DFT results

As measured, CdTe (F-43m) at ambient pressure has a volume of 34.01 Å³/atom (diffraction). Calculations on cubic cadmium telluride (pressure: 4.5 GPa) with r2SCAN yield an atomic volume of 32 A^3/atom. When unstrained InP (F-43m) is measured, the band gap is 1.35 eV (300 K). Calculations on zincblende indium(III) phosphide (F-43m) (biaxially strained by +1.5% in the (111) plane) with WC yield a theoretical energy band gap of 0.3 eV. With PBEsol, we obtain for Ga2PSb (P3m1) a Debye temperature from elastic constants of 308.7 K. Calculations on CuCaSe2 (P4/mmm) with PBEsol yield a mean magnitude of the group velocity on the Fermi surface of 6.933 10⁵ m/s. In the lab, C (Fd-3m) shows a volume of 5.67 Å³/atom (293 K, diffraction). With PBE, we obtain for carbon (C) (Fd-3m) an atomic volume of 6 A^3/atom. Calculations on InAg2Au (P3m1) with SCAN (remark: doubtful: it includes the strain energy of another functional's geometry) yield an E_f of 0.0 eV per atom. With PBEsol, we obtain for InAuCuSn (P3m1) an E_f of -0.1 eV per atom. Calculations on TiHfC2 (P4/mmm) with PBEsol yield a density of states N(E) averaged over approximately E_F ± 0.4 eV of 0.161 states/eV per atom, a Hill shear modulus of 188.1 GPa, a VRH-averaged elastic modulus E of 452.9 GPa, a maximum phonon frequency at Γ (simulation cell) of 656.1 cm^-1, a mixing energy relative to TiC and HfC in the Fm-3m structure of 66.96 meV/atom and a VRH Poisson's ratio of 0.204.